First-principles data

Formula & Symmetry & Case & Method & Remark & Volume [Å³ per atom] & measured \\
\hline
Nb3ReSe8 & Cm & - & r2SCAN+rVV10 & - & 21.6 & - \\
Zr0.514Hf0.486S2 & P-3m1 & configurationally random alloy & r2SCAN+rVV10 & - & 22.6 & - \\
Mn0.125V1.875O5 & Pmmn & configurationally random alloy & r2SCAN+rVV10 & - & 12.3 & - \\
Gd0.5Sc0.5AlO3 & Pnma & random alloy & DFT-r2SCAN & - & 9.9 & - \\
SrTi0.75Nb0.25O3 & Pm-3m & configurationally random alloy & DFT-r2SCAN & - & 12.2 & - \\
V0.75Cr0.25O2 & Pmma & random alloy & r2SCAN+U & - & 9.9 & - \\
CaNi2As2 & I4/mmm & - & DFT-r2SCAN & - & 16.3 & - \\
calcite-type FeBO3 & R-3c & - & r2SCAN+U & - & 9.0 & volume 8.95 Å³/atom (diffraction) \\
BiBrCl4 & C2/c & - & r2SCAN+rVV10 & - & 32.0 & - \\
SrMg2Sb0.476As1.524 & P-3m1 & configurationally random alloy & r2SCAN+rVV10 & - & 26.0 & - \\
Sb1.5Rh0.5Se3 & Pnma & random alloy & r2SCAN+rVV10 & The cell didn't keep the structure that is given, since its atoms moved up to 1.2 Å from their sites, so its values are those of a distorted form & 25.6 & - \\
ordered GeTe0.2Se0.8 & C2/m & - & DFT-r2SCAN & - & 23.1 & - \\
Mg0.5Sc0.5Ni2Sn & Fm-3m & configurationally random alloy & DFT-r2SCAN & - & 14.7 & - \\
Cu2Cd0.75Zn0.25GeS4 & Pmn2_1 & configurationally random alloy & DFT-r2SCAN & - & 19.5 & - \\
BaCu2P4 & Fddd & - & DFT-r2SCAN & - & 18.8 & - \\
Ti0.767Hf0.233S3 & P2_1/m & configurationally random alloy & r2SCAN+rVV10 & - & 19.1 & - \\
Y6WO12 & R-3 & - & DFT-r2SCAN & - & 13.5 & volume 13.48 Å³/atom (diffraction) \\
MgTaIr2 & I4/mmm & - & DFT-r2SCAN & - & 15.4 & - \\
SrCu2O3 & Cmmm & - & DFT-r2SCAN & - & 13.2 & - \\
1T-TiTe2 & - & - & r2SCAN+rVV10 & - & 27.3 & volume 26.76 Å³/atom (diffraction) \\
ordered W0.25Mo0.75Se2 & P-6m2 & - & r2SCAN+rVV10 & - & 20.6 & - \\
AgSbO(SeO3)2 & Cmcm & - & r2SCAN+rVV10 & - & 13.6 & - \\
SrSb2F12 & P-1 & - & r2SCAN+rVV10 & - & 13.1 & - \\
Mn3Sn2 & Pnma & - & DFT-r2SCAN & - & 18.5 & - \\